Simulation summary

Ba3EuTi4O10 (I4/mmm) was studied in DFT-HSE06, where its calculated electronic band gap equals 0.00 eV.
NiPtHf2Si4 (Pm, no. 6) ((001)-plane biaxial strain: +1.5%) was studied in DFT-r2SCAN, where its calculated electronic band gap equals 0.00 eV.
Hg2Zn3S3Te2 (R3m) was studied in B3LYP, where its calculated electronic band gap equals 0.91 eV.
Within rVV10, anti-rutile dititanium nitride ((100)-plane biaxial strain: +1.2%) is found to have a calculated electronic band gap of 0.00 eV.
Within HISS+SOC, Al3GaP3As (R3m, no. 160) is found to have a calculated electronic band gap of 2.22 eV.
Within DFT-HSE06, NiSrSO6 (P312, no. 149) is found to have a calculated electronic band gap of 3.08 eV.
Within DFT-PBEsol, InAlPBi (P3m1) (on the lattice of InAlPSb) is found to have a calculated electronic band gap of 0.00 eV.
Within evGW0@r²SCAN, MoSbF6 (R-3, no. 148) is found to have a calculated electronic band gap of 4.80 eV.
Mg4CuGa (I422) (at 6 GPa) was studied in DFT-HSE06, where its calculated electronic band gap equals 0.00 eV.
Within SCAN, Bi2TeO6 (Aea2) (-1.5% biaxial strain in the (001) plane) is found to have a calculated electronic band gap of 1.95 eV.
LuSbO4 (I41/a, no. 88) was studied in optB86b-vdW, where its calculated electronic band gap equals 2.51 eV.
C18H12 (C2/c) (at 2 GPa) was studied in HSE06+D3, where its calculated electronic band gap equals 2.98 eV. In the lab, C18H12 (C2/c) at ambient pressure shows an optical gap of 3.3 eV (20 K, transmission EELS).